DFT results

At the r2SCAN meta-GGA level, B2O3 in P-6, no. 174 (treated as non-magnetic) shows a mean atomic volume of 14 Å3/atom. Experimentally, B2O3 (P3121) has a volume of 9.05 Å³/atom (diffraction).